With hybrid DFT (HSE06), we obtain for tetragonal HfMnSr$_2$O$_6$ (I4/m, no. 87) a calculated VBM–CBM gap of 3.50 eV.

With HSEsol, we obtain for triclinic HgAg$_2$SiTe$_2$Se$_2$ (P1, no. 1) (nonmagnetic calculation) a calculated VBM–CBM gap of 1.31 eV.

Calculations on SrCo2In9 (P6/mmm) with DFT (r2SCAN) yield a calculated VBM–CBM gap of 0.00 eV.

When Sc2S3 (Fddd) is measured, the band gap is 2.53 eV (powder, diffuse reflection spectroscopy). Calculations on orthorhombic scandium sesquisulfide (Fddd, no. 70) with DD-r²SCANH yield a calculated VBM–CBM gap of 2.23 eV.

With hybrid DFT (HSE06), we obtain for trigonal In$_2$Mg$_2$SeS$_4$ (P$\bar{3}$m1, no. 164) a calculated VBM–CBM gap of 1.34 eV.

In experiments on Ti3Se4 (C2/m), the band gap is 0 eV (metallic, no gap). Calculations on hexagonal Ti$_3$Se$_4$ (P6$_3$/m, no. 176) with DFT (r2SCAN) yield a calculated VBM–CBM gap of 0.00 eV.

Calculations on CaSi6N8 (Imm2) with DD-r²SCANH yield a calculated VBM–CBM gap of 5.38 eV.

Calculations on rhombohedral InGeTe (R$\bar{3}$m, no. 166) with HSEsol (remark: without spin-orbit coupling) yield a calculated VBM–CBM gap of 0.06 eV.